formula  symmetry  case  observed  method  calculated band-gap energy [eV]
tetragonal UPS (100) surface  P4/nmm  5.6 Å thick layer  bulk UPS (P4/nmm): band gap = 0 eV (a metal, no gap)  HISS  0.00